Q: What does PBEsol+D3(BJ) give for cubic Al (Fm-3m) ((001) plane strained biaxially by +1%)?
A: The electronic DOS in a window of about ±0.2 eV centered on the Fermi energy is 0.377 states/eV per atom, the avg. Fermi velocity vF is 14.85 10⁵ m/s and the mean in-plane stress σ∥ (positive = tensile) is 2.017 GPa.

Q: What does SCAN give for a nanosheet of ordered In0.5Ga0.5Se0.5Te0.5 (under an in-plane biaxial strain of +2.4%) (remark: doubtful)?
A: The electron affinity χ is 4.6 eV.

Q: What does PET-OMAD-S (machine-learned potential) give for orthorhombic In4Al2N3As3 (Pmm2) (remark: without LO-TO splitting)?
A: The highest-frequency Γ mode without LO–TO splitting is 511 cm^-1.

Q: What does DFT (PBEsol) give for Ca2OsH6 (Fm-3m) (+1% biaxial strain in the (110) plane)?
A: The D_calc is 4.958 g/cm^3, the average nearest-neighbor distance is 1.894 Å, the shortest bond length from Ca to its first coordination sphere is 2.515 Å, the maximum first-shell bond length around calcium is 2.554 Å and the strain perpendicular to the (110) plane is -0.559 %.

Task: estimate the PET-OMat-S (machine-learned potential) result for zinc-blende SnC (F-43m).
Answer: volume per atom 16 Å³/atom

Task: estimate the DFT (PBE) result for orthorhombic YCuOS (Pmm2).
Answer: volume per atom 17 Å³/atom

Task: estimate the rSCAN result for rhombohedral CrMoC2 (chromium molybdenum carbide) (R-3m) ((0001) plane strained biaxially by +2%, remaining dimensions unchanged).
Answer: total magnetic moment per atom 0.5 Bohr magnetons per atom

Q: What does DFT (PBE) give for Sr2HfTaO6 (P4/mmm)?
A: The formation enthalpy is -3.1 eV per atom.

Q: What does DFT (PBE) give for rhombohedral MgSnAs2 (magnesium tin arsenide) (R3m) (uniaxially strained by +3% along [0001])?
A: The volume per atom is 29 Å³/atom.

Task: estimate the HSE06 hybrid DFT result for a sheet of LiAlBr4.
Answer: ionization potential 7.7 eV

Task: estimate the revTPSS result for CaMn2O4 (C2/c).
Answer: total magnetic moment per atom 0.0 Bohr magnetons per atom

Task: estimate the r2SCAN meta-GGA result for a nanosheet of ordered MoS0.5Se1.5 (remark: doubtful).
Answer: electron affinity χ 3.8 eV

Task: estimate the PBE+D3(BJ) result for V2Mo2O11 (R-3m).
Answer: formation enthalpy -2.0 eV per atom

Q: What does MACE-MPA-0 (machine-learned potential) give for monoclinic Sr2HfRuO6 (strontium hafnium ruthenium oxide) (C2/m) ((001) plane strained biaxially by +1.5%)?
A: The volume per atom is 13 Å³/atom.

Q: What does DFT (PBE) give for LiMn2N2F2 (Cm) (+0.5% biaxial strain in the (001) plane) (remark: not the ground state; doubtful)?
A: The computed electronic band gap is 0.2 eV.

Q: What does DFT-LDA give for tetragonal ZnSnAs2 (zinc tin arsenide) (P-4m2)?
A: The volume per atom is 24 Å³/atom.
Experiment gives ZnSnAs2 (I-42d) a volume of 25.04 Å³/atom (diffraction).

Q: What does DFT (PBEsol) give for Ta4NbC5 (P-6m2) (on the lattice of Ta4NbN5)?
A: The electronic DOS in a window of about ±0.2 eV centered on the Fermi energy is 0.718 states/eV per atom, the G_Hill is 168.0 GPa, the isotropic Young's modulus in the Voigt–Reuss–Hill (VRH) scheme is 440.0 GPa, the elastic stiffness c11 is 641.3 GPa, the elastic stiffness c12 is 268.1 GPa and the elastic stiffness c13 is 197.5 GPa.

Q: What does Tersoff (force field) give for 8H-SiC (uniaxially strained by -1.5% along [11-20])?
A: The volume per atom is 10 Å³/atom.
In experiments on unstrained SiC (8-layer polytype, P63mc), the volume is 10.34 Å³/atom (diffraction).

Q: What does DFT (PBEsol) give for rhombohedral Zr2Ti2VN5 (zirconium titanium vanadium nitride) (R-3m) ((0001) plane strained biaxially by +1.6%, remaining dimensions unchanged)?
A: The electronic DOS in a window of about ±0.2 eV centered on the Fermi energy is 0.501 states/eV per atom, the energy relative to the unstrained structure is 9.855 meV atom⁻¹ and the mean in-plane stress σ∥ (positive = tensile) is 9.628 GPa.

Task: estimate the DFT-LDA result for trigonal ordered Si0.5Ge0.25Sn0.25 (P3m1) ((0001) plane strained biaxially by -1.5%).
Answer: volume per atom 22 Å³/atom

Q: What does DFT (PBEsol) give for tetragonal CrTi5ZrN7 (chromium titanium zirconium nitride) (I4mm)?
A: The formation enthalpy is -1.7 eV per atom.

Q: What does DFT-LDA give for Ge7C (P3m1)?
A: The B0 is 85 GPa.

Q: What does DFT (PBE) give for trigonal ordered Cd0.5Zn0.5O (P3m1) ((0001) plane strained biaxially by +2%, remaining dimensions unchanged) (remark: doubtful: the gap is so narrow that the bands may be crossed or inverted)?
A: The computed electronic band gap is 0.1 eV.

Task: estimate the DFT (PBE) result for fluorite-type SiO2 (Fm-3m).
Answer: relative energy vs. the P41212 polymorph 1270 meV atom⁻¹